Computed values

rock-salt PbTe [Fm-3m], at 1.5 GPa by PBEsol -> theoretical band gap 0.58 eV; vs expt.: PbTe (rock salt, Fm-3m) at ambient pressure: band gap = 0.31 eV (300 K)
rhombohedral GeSe by LDA -> theoretical band gap 0.40 eV; vs expt.: GeSe (Pnma): band gap = 1.08 eV (powder, optical reflectance)
orthorhombic Cd₃ZnTe₂Se₂ [#35], (010) biaxial strain, ε = -0.5% by PBEsol -> theoretical band gap 0.32 eV
tetragonal ZrTiO₄ [#115], at a pressure of 2.5 GPa by r²SCAN0 -> theoretical band gap 5.00 eV; vs expt.: ZrTiO4 (alloy, Pbcn) at ambient pressure: band gap = 3.65 eV (diffuse reflectance at room temperature)
rutile GeO₂ [#136] by PBE -> theoretical band gap 1.66 eV; vs expt.: band gap = 4.68 eV (rutile)
tetragonal SrMg₂PAs [#99] by HSE03 -> theoretical band gap 2.13 eV
HfO2 [P42/nmc] by PBE -> theoretical band gap 4.73 eV; vs expt.: HfO2 (phase not stated): band gap = 6.0 eV
orthorhombic HfZrNbN₃ [#44], (100) biaxial strain, ε = +1.5% by LDA -> theoretical band gap 0.00 eV